Simulation summary

Crystal; Space group; Case; Functional; Computed bandgap [eV]; observed
CS2; Cmce; at a pressure of 2 GPa; DD-r2SCANH; 4.46; -
orthorhombic InS; Pnnm; -; DD-RSH-CAM; 1.56; band gap = 1.9 eV (single crystal, 300 K, optical measurements)
Ba3Mo2O9; R-3m; -; vdW-DF-cx; 2.02; -
OsCl4; Cmmm; +2% biaxial strain in the (001) plane, other dimensions held; HSE06+D3; 2.13; -
Ba2Pt6Si; C2/m; -; HSE06 hybrid DFT; 0.00; -
LaPtSnSi; Cmcm; -; optB86b-vdW; 0.00; -
CaC2-type YC2; -; under uniaxial strain of +1% in the [110] direction; PBEsol+SOC; 0.00; unstrained YC2 (CaC2 type (C11a), body-centred tetragonal, I4/mmm): band gap = 0 eV (a metal, no gap)
WZnO2; R-3m; -; HSE06 hybrid DFT; 0.00; -
Si2CN4; Aea2; -; DFT-LDA; 4.22; -
C38H22; P21/c; at a pressure of 1 GPa; HSE06+D3(BJ); 1.83; -
Sr2LuSbO6; C2/m; -; HSEsol; 5.33; -
MnCu5Al; P4/mmm; using the MnAu5Al cell parameters; HSE12; 0.00; -
CuGaTeS; Cc; +2% biaxial strain in the (001) plane; HSE06 hybrid DFT; 1.62; -
Ru3Pd3Al5Sn; Cmm2; +0.5% biaxial strain in the (001) plane; DFT (PBEsol); 0.00; -
Ti2TaCu; I4/mmm; -; DFT (PBEsol); 0.00; -
SrPdCu4; P-6m2; (0001) in-plane biaxial strain of -1.5%; HSE06 hybrid DFT; 0.00; -